Calculated properties

Within r2SCAN+rVV10, sodium silver gadolinium bromide (Na2AgGdBr6) in No. 5 is found to have a shear modulus μ of 9 GPa and an elastic modulus of 22 GPa.
The (001) face of Ta-Mo-Fe compound Ta4Mo3Fe in No. 47 was studied in r²SCAN, where its r²SCAN adsorption energy of H equals -0.98 eV, its r²SCAN adsorption energy of Cl equals -2.41 eV and its r2SCAN adsorption energy of H relative to that of Cl equals 1.44 eV.
Within r²SCAN, BeHgGe2P4 in I-4 (remark: no self-trapped carrier was found) is found to have a STH binding energy of 0.00 eV.
CuBSeS in No. 24 was studied in the study of doping limits (r2SCAN, against HSE06's band edges), where its lowest Fermi level attainable by p-type doping, referenced to the VBM equals -0.74 eV and its depth of the n-type pinning level below the bottom of the conduction band equals 1.77 eV.
K2ZnSiTe4 (301) in No. 121 was studied in r2SCAN+rVV10, where its specific surface energy equals 0.40 J/m2.
Within r²SCAN, ordered ZnSn0.5Si0.5N2 (100) in No. 7 is found to have a specific surface energy of 1.88 J/m2.
Within r²SCAN, MgB2O4 in No. 15 is found to have a position of the hole polaron level relative to the valence band edge of 2.35 eV and a STH binding energy of 0.906 eV.
Within r2SCAN, against HSE06's band edges, B on Si's site in TiSiO4 in F-43m is found to have an acceptor ionisation energy (EA − EV) of 1.93 eV and a deepest defect energy level (above the VBM or below the CBM, whichever is closer) of 1.93 eV.
Within HSE06, AuPS4 in P-1 is found to have a calculated lowest direct bandgap of 2.34 eV and a calculated band gap with SOC of 1.90 eV.
The (20-1) face of Ti-Ta-Mo compound TiTaMo in No. 12 (sites: 1) was studied in RPA, on RPBE's structures, where its RPA adsorption energy of H equals -0.94 eV, its RPA adsorption energy of N equals -2.87 eV and its RPA adsorption energy difference ΔE_H* − ΔE_N* equals 1.93 eV.
PtBe8Ge7As16 (105) in No. 82 was studied in r²SCAN, where its specific surface energy equals 0.95 J/m2.
Within r²SCAN, the (100) face of Mg-Cu compound MgCu5 in No. 216 is found to have a specific surface energy of 1.45 J/m2.
gurimite (Ba3V2O8) was studied in r2SCAN+rVV10, where its V/N equals 15.7 A^3/atom. Experimentally, it has a volume of 15.88 Å³/atom (diffraction).
Within r2SCAN+rVV10, the (001) surface of YBiSe3 in Pnma is found to have a semilocal ionization energy of 5.76 eV and an electron affinity χ from a semilocal functional of 4.46 eV.
YThN2 in P4/mmm was studied in r²SCAN, where its calculated E_gap equals 0.00 eV.
Within r²SCAN, FeSi15(CN2)8N16 in No. 1 is found to have a bulk modulus B0 of 84 GPa.